* SrBeAsH in P3m1, #156: HSE06 computed min. direct gap 3.088 eV
* CsYZnSe3 in Cmcm, #63: r2SCAN50 computed min. direct gap 5.635 eV [expt.: band gap 2.29 eV (orthorhombic, single crystal, (001) face)]
* AgAl3Bi2Te2 in P-4m2, #115: HSE06 computed min. direct gap 0.702 eV
* CsScS2 in P6_3/mmc, #194: HSE06 computed min. direct gap 3.501 eV
* LuGaAl2S6 in R3m, #160: HSE06 computed min. direct gap 2.287 eV
* TaAlSeCl4 in C2, #5, lattice parameters set to TaGaSeCl4 values: HSE06 computed min. direct gap 1.644 eV
* ZnCdSn2P3As in P1, #1: DD-r2SCANH computed min. direct gap 1.188 eV
* calcium metaphosphate (CaP2O6) in C2/m, #12: optB86b-vdW computed min. direct gap 5.178 eV
* YLuPAsO8 in I-4m2: HISS computed min. direct gap 7.543 eV
* HgBeZn2S2Se2 in P2, #3, [001]–[010] shear strain: +1.5%: MGGAC computed min. direct gap 2.217 eV
* Mg3CdO4 in R-3m, #166, lattice parameters set to Mg3ZnO4 values: M06-SX computed min. direct gap 5.042 eV
* rutile HfO2 in P42/mnm, -1% biaxial strain in the (001) plane: LAK computed min. direct gap 4.681 eV [expt.: unstrained HfO2 (monoclinic, P21/c): smallest direct gap 5.61 eV (powder, 300 K, diffuse reflectance)]
* CsRb2AsF6 in R3, #146: revTPSS computed min. direct gap 5.077 eV
* wolframite-type gallium orthotantalate, uniaxial strain ∥ [100]: -1%: TASK computed min. direct gap 4.950 eV
* stibnite (diantimony trisulfide), +4.5% (001) biaxial strain, out-of-plane dimension fixed: r2SCAN50 (remark: doubtful: the step to a band edge, which was taken from another method's bands, may not hold here) computed min. direct gap 3.830 eV [expt.: unstrained Sb2S3 (Pnma): smallest direct gap 1.72 eV (single crystal, direct, optical absorption)]
* CdPb3S3Se in Pmmm, #47: evGW0@r2SCAN computed min. direct gap 0.681 eV
* Mg2Cd2HgTe5 in R3m, -1.2% biaxial strain in the (0001) plane: HSE06 computed min. direct gap 1.327 eV, strain energy E_s 2.284 meV/atom, mean biaxial stress (tension positive) -0.887 GPa
* PbCdSSe in P3m1, #156: HSEsol computed min. direct gap 2.026 eV
* SnBi4S7 in P-3m1, -2.4% uniaxial strain along [11-20]: LDA computed min. direct gap 0.568 eV
* thortveitite-type dimagnesium diphosphate: DD-RSH-CAM computed min. direct gap 10.41 eV
* zirconium disulphide (ZrS2) in R-3m, #166, (0001) in-plane biaxial strain of +1%: GW (G0W0@r2SCAN) computed min. direct gap 2.504 eV
* In2Ga2PSbAs2 in Pm, #6, lattice parameters set to In2Al2PSbAs2 values: HSE06 computed min. direct gap 0.556 eV
* SrPbTeO6 in P312, #149, [0001]–[11-20] shear strain: +1.5%: r2SCAN computed min. direct gap 2.450 eV
* Cd2Zn2SeTe3 in R3m, #160: r2SCAN computed min. direct gap 0.952 eV